Simulation summary

formula; space group; system; method; remark; result; experiment
K2SbNbO6; P4/mmm; W_{Nb} defect, 1/4 substitution; DFT (PBEsol); -; "a-axis lattice constant 3.992 angstrom; c-axis lattice parameter 7.991 angstrom; doped-site bond distance d_avg, averaged over the 6 nearest neighbours 1.936 angstrom; volume change per atom 0.871 %"; -
Pb2SSe; P4/nmm; -; rev-vdW-DF2; -; "a-axis lattice constant 4.289 angstrom; c-axis lattice parameter 12.15 angstrom"; -
Zr2TiGeO8; Pmmm; -; DFT (PBE); -; "a-axis lattice constant 3.112 angstrom; unit-cell parameter b 6.656 angstrom; c-axis lattice parameter 6.768 angstrom"; -
MoAg; P21/m; W substituting for Mo, 1 in 16; DFT (PBEsol); -; "a-axis lattice constant 2.700 angstrom; unit-cell parameter b 4.087 angstrom; c-axis lattice parameter 5.817 angstrom; doped-site bond distance d_avg, averaged over the 12 nearest neighbours 2.835 angstrom; volume change per atom 0.038 %"; -
Ga3As2Sb; I-4m2; -; DFT (PBE); -; "a-axis lattice constant 4.192 angstrom; c-axis lattice parameter 17.70 angstrom; crystallographic density Dx 5.132 g/cm^3; avg. NN distance rNN 2.545 angstrom; smallest interatomic separation 2.525 angstrom"; -
TaNbC2; P-6m2; -; DFT-LDA; -; "a-axis lattice constant 3.664 angstrom; c-axis lattice parameter 4.377 angstrom"; -
titanium monosilicide; Pnma; Zn_{Si} defect, biaxial ε∥ = +2.4% on (100), 25% Zn; DFT (PBE); -; "a-axis lattice constant 6.507 angstrom; unit-cell parameter b 3.738 angstrom; c-axis lattice parameter 5.131 angstrom; doped-site bond distance d_avg, averaged over the 9 nearest neighbours 2.636 angstrom; volume change per atom 1.690 %"; -
WMo2S3Se3; -; freestanding sheet; DFT (PBEsol); -; "a-axis lattice constant 3.203 angstrom; unit-cell parameter b 16.64 angstrom; avg. NN distance rNN 2.433 angstrom; z_max − z_min of the atomic positions 3.406 angstrom; average nearest-neighbor distance around Mo (CN = 6) 2.463 angstrom"; -
GaAlN2; P3m1; Si_{Ga} defect, 1/9 substitution; DFT-LDA; -; "a-axis lattice constant 3.124 angstrom; c-axis lattice parameter 5.063 angstrom; doped-site bond distance d_avg, averaged over the 4 nearest neighbours 1.769 angstrom; volume change per atom 0.072 %"; -
ScAuGe; F-43m; -; r2SCAN meta-GGA; -; "a-axis lattice constant 6.235 angstrom; crystallographic density Dx 8.621 g/cm^3; avg. NN distance rNN 2.700 angstrom; average nearest-neighbor distance around Ge (CN = 4) 2.700 angstrom"; -
HfTiSi4; F222; -; DFT (PBEsol); -; "a-axis lattice constant 4.891 angstrom; unit-cell parameter b 8.376 angstrom; c-axis lattice parameter 8.683 angstrom"; -
HfPtGe2; Pmn21; -; DFT (PBEsol); -; "a-axis lattice constant 3.813 angstrom; unit-cell parameter b 5.767 angstrom; c-axis lattice parameter 6.382 angstrom; crystallographic density Dx 12.28 g/cm^3; avg. NN distance rNN 2.614 angstrom; smallest interatomic separation 2.574 angstrom"; -
InAlO3; R32; Sn_{In} defect, 12.5% Sn doping; DFT-LDA; -; "a-axis lattice constant 5.171 angstrom; c-axis lattice parameter 13.50 angstrom; doped-site bond distance d_avg, averaged over the 6 nearest neighbours 2.121 angstrom; volume change per atom 0.878 %"; -
RbTlTe; Pnma; -; DFT (PBEsol); -; "a-axis lattice constant 8.100 angstrom; unit-cell parameter b 5.112 angstrom; c-axis lattice parameter 11.80 angstrom"; -
AlCl3; C2/m; -; PBE+D3(BJ); -; "a-axis lattice constant 5.942 angstrom; unit-cell parameter b 10.29 angstrom; c-axis lattice parameter 6.194 angstrom; crystallographic density Dx 2.463 g/cm^3; avg. NN distance rNN 2.331 angstrom; conventional-cell β 108.2 °"; a = 5.914, b = 10.234, c = 6.148 Å (diffraction structure refinement, on the paper's own axes), density 2.44 g/cm³ (D015)
Be2Cr; P63/mmc; -; DFT (PBE); doubtful; "a-axis lattice constant 4.204 angstrom; c-axis lattice parameter 6.893 angstrom; crystallographic density Dx 4.409 g/cm^3; avg. NN distance rNN 2.201 angstrom; smallest interatomic separation 2.057 angstrom"; a = 4.239, c = 6.919 Å (MgZn2 type), density 4.245 g/cm³ (X-ray density)